Computed values

formula, symmetry, system, functional, result, experimental value
Ba3Cr2MoO9, P63/mmc, (10-12) surface, DFT-r2SCAN, surface energy γ 1.23 J/m2, -
CaV₂O(PO₄)₂, No. 62, -, r²SCAN+U, average volume per atom 12.0 Å^3/atom, volume = 11.91 Å³/atom (diffraction)
cubic perovskite RbPbCl₃, No. 221, -, DFT-HSE06, calculated VBM–CBM gap 2.76 eV, -
Mg₃Si₉B₃₆C, No. 160, -, DFT-HSE06, calculated VBM–CBM gap 1.64 eV, -
Heusler Co₂FeGe, -, -, r²SCAN+DMFT at 600 K with a fixed double counting, "proportion of states on the magnetic ions at the poorer edge of the DMFT band gap, defined as 0 if the gap is absent or set by a broad band 0.00 %; DMFT average long-lived local moment per Fe atom 2.56 μ_B", -
Si₂BP, No. 115, -, DFT-r2SCAN, formation energy from the elements -0.18 eV per atom, -
SrSbF₅, No. 57, -, r²SCAN+rVV10, net spin moment 0.00 μB/atom, -
rock salt MnS, -, -, DFT-r2SCAN, formation energy from the elements -1.08 eV per atom, "formation enthalpy = -214 kJ/mol, or -1.11 eV/atom (298 K, thermochemical tables)"
As2Se5, P21/c, -, diffusion Monte Carlo on cohesion (with LDA's fixed nodes), DMC cohesive energy 2.61 eV per atom, -
Zr₂CoCuSn₂, No. 122, "double counting: fixed, bands: pbesol, kelvin: 600", "PBEsol+DMFT at 600 K with a fixed double counting, paramagnetic", paramagnetic DMFT band gap 0.3 eV; long-lived local magnetic moment (DMFT) 0.04 μ_B; instantaneous local moment from dynamical mean-field theory 1.399 μ_B, -
NbW₄, No. 12, -, r²SCAN+rVV10, net spin moment 0.00 μB/atom, -
SrIn₂Bi₂, No. 194, non-spin-polarized, r²SCAN+rVV10, shear modulus μ 20 GPa; modulus of elasticity in tension 50.9 GPa, -
AgAlSnSe₄, No. 82, -, r²SCAN+rVV10, B0 35 GPa, -
Na2MnO3, C2/m, -, r²SCAN+U, largest atomic magnetic moment 2.68 μ_B; saturation magnetic polarisation Js 0.00 T; min(E_non-FM) − EFM -10 meV per magnetic atom, -
MgRh₈Sn₂, No. 71, -, DFT-r2SCAN, shear modulus μ 61 GPa; modulus of elasticity in tension 166 GPa, -
SrLa₃MgGaO₈, No. 38, -, DFT-HSE06, average volume per atom 13.4 Å^3/atom, -
Sc₃As₂S, No. 71, -, DFT-r2SCAN, formation energy from the elements -1.80 eV per atom, -
FeTe3O7Cl, P21/c, -, r²SCAN+U+rVV10, crystallographic density Dx 4.87 g/cc; E_compound − E_competing phases 10 meV/atom, -
Th₂SiN₂, No. 139, -, DFT-r2SCAN, formation energy from the elements -1.30 eV per atom, -
KLiZnS2, I-4m2, -, DFT-r2SCAN, crystallographic density Dx 2.84 g/cc; E_compound − E_competing phases -30 meV/atom; cohesive energy 3.28 eV per atom, -
CaNi₂Al, No. 194, -, r²SCAN+rVV10, formation energy from the elements -0.33 eV per atom, -
Ga₄SnSb₂Te, No. 121, -, DFT-HSE06, Heyd–Scuseria–Ernzerhof (HSE06) bulk modulus B 48.6 GPa; G_HSE06 31 GPa; Young's modulus calculated with HSE06 77 GPa, -
PH₄Br (100), No. 129, -, r²SCAN+rVV10, ionization potential 6.03 eV, -
hexagonal MnNiGa (101̄3), No. 194, -, DFT-r2SCAN, work function φ 4.27 eV, -